DFT results

We ran r2SCAN+U on HeFe<sub>2</sub>F<sub>6</sub> (space group Fm-3m, cubic) and found that its maximum on-site magnetic moment is 4.08 μB, its spontaneous magnetization is 0.00 T and its E(lowest non-FM order) − E(FM) is -174 meV per magnetic atom. When V<sub>2</sub>B<sub>2</sub>O<sub>5</sub> (space group P2<sub>1</sub>, monoclinic) is calculated with r2SCAN+U, the maximum on-site magnetic moment is 2.26 μB, the spontaneous magnetization is 0.00 T and the E(lowest non-FM order) − E(FM) is -63 meV per magnetic atom. When YMnGa (space group P6<sub>3</sub>/mmc, hexagonal) is calculated with r2SCAN, the maximum on-site magnetic moment is 4.01 μB, the spontaneous magnetization is 0.00 T, the modulus of the electron spin polarization P(E<sub>F</sub>) is 0.0 % and the E(lowest non-FM order) − E(FM) is -41 meV per magnetic atom. We ran r2SCAN+U+rVV10 on TlMnCl4 (space group R-3) and found that its maximum on-site magnetic moment is 3.77 μB, its spontaneous magnetization is 0.30 T and its E(lowest non-FM order) − E(FM) is 2 meV per magnetic atom. We ran PBE on ordered Zr<sub>0.5</sub>Ti<sub>0.5</sub>Cu (space group P3m1, trigonal) and found that its maximum on-site magnetic moment is 0.65 μB, its spontaneous magnetization is 0.03 T, its modulus of the electron spin polarization P(E<sub>F</sub>) is 6 % and its E(lowest non-FM order) − E(FM) is 3 meV per magnetic atom. When Y<sub>2</sub>CoRu<sub>3</sub> (space group R-3m, rhombohedral) is calculated with r2SCAN, the maximum on-site magnetic moment is 1.60 μB, the spontaneous magnetization is 0.09 T, the modulus of the electron spin polarization P(E<sub>F</sub>) is 29 % and the E(lowest non-FM order) − E(FM) is 29 meV per magnetic atom. When Li2CoSiO4 (space group Pmn21) is calculated with r2SCAN+U, the maximum on-site magnetic moment is 2.51 μB, the spontaneous magnetization is 0.00 T and the E(lowest non-FM order) − E(FM) is -5 meV per magnetic atom. When Tl<sub>3</sub>Fe<sub>2</sub>Cl<sub>9</sub> (space group P-3m1, trigonal) is calculated with r2SCAN+U+rVV10, the maximum on-site magnetic moment is 3.96 μB, the spontaneous magnetization is 0.00 T and the E(lowest non-FM order) − E(FM) is -76 meV per magnetic atom. When Li4Cr2ReO7 (space group P1) is calculated with r2SCAN+rVV10, the maximum on-site magnetic moment is 2.32 μB, the spontaneous magnetization is 0.29 T and the E(lowest non-FM order) − E(FM) is -157 meV per magnetic atom. When NaNiF<sub>4</sub> (space group P312, trigonal) is calculated with r2SCAN+U, the maximum on-site magnetic moment is 2.23 μB and the spontaneous magnetization is 0.26 T. We ran r2SCAN+U on FeAlO3 (space group R-3) and found that its maximum on-site magnetic moment is 3.95 μB, its spontaneous magnetization is 0.00 T and its E(lowest non-FM order) − E(FM) is -13 meV per magnetic atom. Experiment gives FeAlO3 (orthorhombic, Pna21) a saturation moment per atom of 0.08 μB (powder, approximate, spontaneous magnetization per Fe). When K<sub>2</sub>Ni<sub>2</sub>VS<sub>4</sub> (space group P4<sub>2</sub>/mcm, tetragonal) is calculated with r2SCAN (remark: the magnetic order is undecided), the maximum on-site magnetic moment is 0.52 μB, the spontaneous magnetization is 0.06 T and the modulus of the electron spin polarization P(E<sub>F</sub>) is 99 %. We ran r2SCAN+U on Ba<sub>3</sub>MnO<sub>5</sub> (space group I4/mcm, tetragonal) and found that its maximum on-site magnetic moment is 2.36 μB, its spontaneous magnetization is 0.00 T and its E(lowest non-FM order) − E(FM) is -3 meV per magnetic atom. We ran r2SCAN+rVV10 on RbGdSiS<sub>4</sub> (space group P2<sub>1</sub>, monoclinic) (remark: the magnetic order is undecided) and found that its maximum on-site magnetic moment is 6.98 μB, its spontaneous magnetization is 0.00 T and its E(lowest non-FM order) − E(FM) is 0.0 meV per magnetic atom. We ran r2SCAN+U on MnPdF4 (space group Pmn21) and found that its maximum on-site magnetic moment is 4.20 μB, its spontaneous magnetization is 0.00 T and its E(lowest non-FM order) − E(FM) is -81 meV per magnetic atom. We ran r2SCAN on BaY2H6 (space group I4/mmm) and found that its maximum on-site magnetic moment is 0.03 μB, its spontaneous magnetization is 0.03 T and its modulus of the electron spin polarization P(E<sub>F</sub>) is 14 %. When Rb<sub>2</sub>AgHgF<sub>6</sub> (space group I4/m, tetragonal) is calculated with r2SCAN, the maximum on-site magnetic moment is 0.53 μB, the spontaneous magnetization is 0.00 T and the E(lowest non-FM order) − E(FM) is -3 meV per magnetic atom. When MnP-type ruthenium arsenide is calculated with PBE, the maximum on-site magnetic moment is 0.09 μB, the spontaneous magnetization is 0.04 T, the modulus of the electron spin polarization P(E<sub>F</sub>) is 5 % and the E(lowest non-FM order) − E(FM) is 0.0 meV per magnetic atom. We ran r2SCAN+rVV10 on Gd2BrCl3 (space group P3m1) (remark: the magnetic order is undecided) and found that its maximum on-site magnetic moment is 7.30 μB, its spontaneous magnetization is 1.16 T and its E(lowest non-FM order) − E(FM) is 0.0 meV per magnetic atom. When CuTiO3 (space group Cc) is calculated with r2SCANh, the maximum on-site magnetic moment is 0.71 μB, the spontaneous magnetization is 0.00 T and the E(lowest non-FM order) − E(FM) is -7 meV per magnetic atom. We ran r2SCAN on Tl<sub>3</sub>CuMn<sub>2</sub>S<sub>4</sub> (space group Cm, monoclinic) and found that its maximum on-site magnetic moment is 3.96 μB, its spontaneous magnetization is 0.00 T and its E(lowest non-FM order) − E(FM) is -155 meV per magnetic atom. We ran r2SCAN on ZnCoSe<sub>2</sub> (space group R3m, rhombohedral) and found that its maximum on-site magnetic moment is 2.33 μB, its spontaneous magnetization is 0.00 T and its E(lowest non-FM order) − E(FM) is -113 meV per magnetic atom. When LaCrSe<sub>3</sub> (space group Pnma, orthorhombic) is calculated with PBE, the maximum on-site magnetic moment is 2.76 μB, the spontaneous magnetization is 0.00 T and the E(lowest non-FM order) − E(FM) is -12 meV per magnetic atom. When MgNi<sub>3</sub>GeSe<sub>2</sub> (space group R-3m, rhombohedral) is calculated with r2SCAN (remark: the magnetic order is undecided), the maximum on-site magnetic moment is 0.21 μB, the spontaneous magnetization is 0.06 T, the modulus of the electron spin polarization P(E<sub>F</sub>) is 45 % and the E(lowest non-FM order) − E(FM) is 4 meV per magnetic atom. When CoS (space group P42/mnm) is calculated with r2SCAN, the maximum on-site magnetic moment is 2.12 μB, the spontaneous magnetization is 0.00 T and the E(lowest non-FM order) − E(FM) is -202 meV per magnetic atom. When GeVO<sub>4</sub> (space group I4<sub>1</sub>md, tetragonal) is calculated with PBE, the maximum on-site magnetic moment is 0.77 μB, the spontaneous magnetization is 0.00 T and the E(lowest non-FM order) − E(FM) is -10 meV per magnetic atom. When Ca<sub>2</sub>FeZrO<sub>6</sub> (space group P2<sub>1</sub>/c, monoclinic) is calculated with r2SCAN+U, the maximum on-site magnetic moment is 3.39 μB, the spontaneous magnetization is 0.00 T, the modulus of the electron spin polarization P(E<sub>F</sub>) is 0.0 % and the E(lowest non-FM order) − E(FM) is -5.6 meV per magnetic atom. When nickel trifluoride (NiF<sub>3</sub>) (space group C2/c, monoclinic) is calculated with r2SCAN+U, the maximum on-site magnetic moment is 1.00 μB, the spontaneous magnetization is 0.27 T and the E(lowest non-FM order) − E(FM) is 10 meV per magnetic atom. We ran r2SCAN on BiCu<sub>2</sub>F<sub>7</sub> (space group C2/c, monoclinic) and found that its maximum on-site magnetic moment is 0.76 μB, its spontaneous magnetization is 0.00 T and its E(lowest non-FM order) − E(FM) is -13.7 meV per magnetic atom. When UAsS (space group I4/mmm, tetragonal) is calculated with r2SCAN (remark: the magnetic order is undecided), the maximum on-site magnetic moment is 2.38 μB, the spontaneous magnetization is 0.47 T, the modulus of the electron spin polarization P(E<sub>F</sub>) is 83 % and the E(lowest non-FM order) − E(FM) is 1 meV per magnetic atom. Experiment gives UAsS (P4/nmm) an ordered moment of 1.24 μB (for U, by neutron scattering) and a saturation moment per atom of 0.39 μB (4.2 K, spontaneous moment from easy-axis magnetisation). We ran r2SCAN on U2MnSi3 (space group Pmm2) and found that its maximum on-site magnetic moment is 3.00 μB, its spontaneous magnetization is 0.28 T and its modulus of the electron spin polarization P(E<sub>F</sub>) is 66 %. When KBa<sub>2</sub>OsO<sub>6</sub> (space group P2<sub>1</sub>/c, monoclinic) is calculated with r2SCAN (remark: the magnetic order is undecided), the maximum on-site magnetic moment is 0.42 μB, the spontaneous magnetization is 0.07 T, the modulus of the electron spin polarization P(E<sub>F</sub>) is 100 % and the E(lowest non-FM order) − E(FM) is 2 meV per magnetic atom.